First-principles data

USi2 (space group I41/amd) / optB86b-vdW / m_spin(U) 1.66 Bohr magnetons
half-Heusler BiPdGd / vdW-DF-cx / volume per atom 24.8 Å³ per atom
AsSeI (space group P21/c) / r2SCAN+rVV10 / computed electronic band gap 1.58 eV
Mg7Si4O14(OH)2 (space group C2) / rVV10 / lattice parameter along the a axis 10.304 Å / b 11.729 Å / cell length c 5.724 Å / angle between the a and c axes 126.45 °
FePS3 (space group C2/m) / r2SCAN0 / volume per atom 20.8 Å³ per atom [measured: volume = 19.57 Å³/atom (diffraction)]
Ta5Ge3 (space group I4/mcm) / MACE-MPA-0 (a learned potential that was trained on PBE), at its own relaxed structure and not DFT's / volume per atom 16.6 Å³ per atom
cubic aluminium antimonide / HSE06+D3 / computed minimum direct band gap 2.61 eV [measured: smallest direct gap = 2.32 eV (zincblende, 77 K, optical)]
ErPt3 (space group Pm-3m), on the r2SCAN structure / RPA / formation enthalpy -1.10 eV per atom [measured: formation enthalpy = -374.4 kJ/mol (powder, direct synthesis calorimetry)]
SnIrMn (space group F-43m) / r2SCAN+rVV10 / crystal cohesive energy 5.16 eV per atom
rock-salt lead monosulfide / r²SCAN / isotropic modulus of elasticity E 81.4 GPa / polycrystalline Poisson's ratio ν 0.266 / elastic stiffness coefficient c11 139 GPa / elastic stiffness coefficient c12 17.8 GPa / elastic stiffness coefficient c13 17.8 GPa / elastic stiffness coefficient c33 139 GPa [measured: Young's modulus = 71.5 GPa (galena), Poisson's ratio = 0.276 (isotropic average of measured elastic constants), C11 = 127 GPa (galena, single crystal, 298 K), C12 = 29.8 GPa (galena, single crystal, 298 K)]
cobalt thiophosphate (CoPS3) (space group C2/m) / PBE0 (remark: in its own antiferromagnetic order) / total magnetic moment per atom 0.00 μB per atom
L10 iron platinum / LDA (remark: in its own antiferromagnetic order) / total magnetic moment per atom 0.00 μB per atom [measured: net moment = 1.7 μB/atom]
C15 TaV2 (space group Fd-3m) / rVV10 / elastic stiffness coefficient c33 260 GPa / elastic stiffness coefficient c44 32.2 GPa / elastic stiffness coefficient c66 32.2 GPa
NZP-type RbTi2P3O12 / r2SCANh / aggregate shear modulus 64.5 GPa / isotropic modulus of elasticity E 166 GPa / polycrystalline Poisson's ratio ν 0.291 / elastic stiffness coefficient c11 185 GPa / elastic stiffness coefficient c12 76.2 GPa / elastic stiffness coefficient c13 114 GPa
β-ruthenium tetraphosphide (space group P-1) / rVV10 / lattice parameter along the a axis 4.796 Å / b 7.268 Å / cell length c 7.655 Å / lattice angle α 111.08 ° / angle between the a and c axes 90.37 ° / lattice angle γ 100.52 ° [measured: a = 4.713 Å (diffraction, on the paper's own axes)]
beta-sodium tetrahydridoborate (space group P42/nmc) / BLYP / compression modulus 17 GPa [measured: bulk modulus = 22.2 GPa (tetragonal)]